Computed values

[r2SCAN+rVV10] I4KNbO (C2, No. 5): volume = 32.8 Å³ per atom
[an optimally tuned hybrid (PBE-based)] α-NaFeO2-type HfN2Sr (R-3m, No. 166): tuned percentage of short-range HF exchange = 16.0 %, spatial spread of the Wannier orbital on which the hybrid functional is tuned = 2.03 Å²
[r²SCAN] Ba3Ga2Sn2 (Immm): mass density = 5.33 g/cm³, ΔE vs. competing phases = -9 meV atom⁻¹, cohesive energy = 3.36 eV atom⁻¹, electronic DOS g(E_F) = 0.32 per eV per atom
[r²SCAN] Hf9Se (P-6m2, No. 187): volume = 22.0 Å³ per atom
[r²SCAN] LaMnNiO6Y (P-1, No. 2): largest atomic magnetic moment = 2.62 μB, magnetization = 0.52 T, energy gain of the FM state over the most stable alternative spin configuration = 16 meV per magnetic atom
[r2SCAN+rVV10] AlCrH2O4 (P3m1, No. 156): largest atomic magnetic moment = 2.34 μB, magnetization = 0.00 T, energy gain of the FM state over the most stable alternative spin configuration = -44.4 meV per magnetic atom
[r²SCAN] Al2Ni (Pnma, No. 62): mass density = 4.76 g/cm³, ΔE vs. competing phases = 69 meV atom⁻¹, cohesive energy = 4.41 eV atom⁻¹, electronic DOS g(E_F) = 0.24 per eV per atom
[r²SCAN] LuPdCuIn (P4/nmm): magnetization M = 0.00 μ_B/atom
[HSE] FIPd (Pc, No. 7): calculated minimum direct band gap = 1.41 eV
[GW (G0W0@r2SCAN)] magnesium silicon arsenide (MgSiAs2) (Pna2_1, No. 33): calculated E_gap = 2.41 eV [measured: MgSiAs2 (I-42d): band gap = 1.83 eV]
[r2SCAN+rVV10] LiMnN (P4/nmm, No. 129): magnetization M = 0.00 μ_B/atom
[r²SCAN] SrNiPt (Imma): magnetization M = 0.08 μ_B/atom